PET-OMat-S (machine-learned potential) gives SiGe [P21] a V/N of 19.8 Å³/atom.
DFT (r2SCAN) predicts that ordered Cd$_{0.25}$Hg$_{0.25}$Zn$_{0.5}$S [Cm] (uniaxial strain ε = -0.75% along [010]) has a V/N of 22.4 Å³/atom.
rigid-ion Morse (force field) predicts that BaMgO$_2$ [P4/mmm] has a V/N of 16.5 Å³/atom.
HISS gives Ga2SeSTe [Cc] a V/N of 27.3 Å³/atom.
DFT (PBEsol) gives TeSeO6 [R-3] (-1.2% uniaxial strain along [0001]) a V/N of 10.6 Å³/atom.
GAM gives BeCd$_3$S$_3$Te [R3m] a V/N of 25.9 Å³/atom.
DFT (r2SCAN) gives ordered Sc$_{0.25}$In$_{0.5}$Al$_{0.25}$N [R3m] a V/N of 11.3 Å³/atom.
DFT (PBEsol) predicts that CaSi$_2$Zn$_2$ [P6$_3$/mmc] has a V/N of 19.6 Å³/atom.
DFT (PBEsol) gives AlReSn [I4mm] a V/N of 16.2 Å³/atom.
PET-MAD-S 1.6 (machine-learned potential) gives AgCuHgS$_4$Sn [I$\bar{4}$] (+0.75% isotropic strain within the (001) plane) a V/N of 23.0 Å³/atom.
DFT (r2SCAN) gives AgCsF$_6$FrGa [F$\bar{4}$3m] a V/N of 17.3 Å³/atom.
PET-OMAD-S (machine-learned potential) gives O$_7$Si$_2$SrZr [C2] (+1% isotropic strain within the (001) plane) a V/N of 13.0 Å³/atom. Experimentally, unstrained O7Si2SrZr (P21/c) has a volume of 13.28 Å³/atom (295 K, diffraction).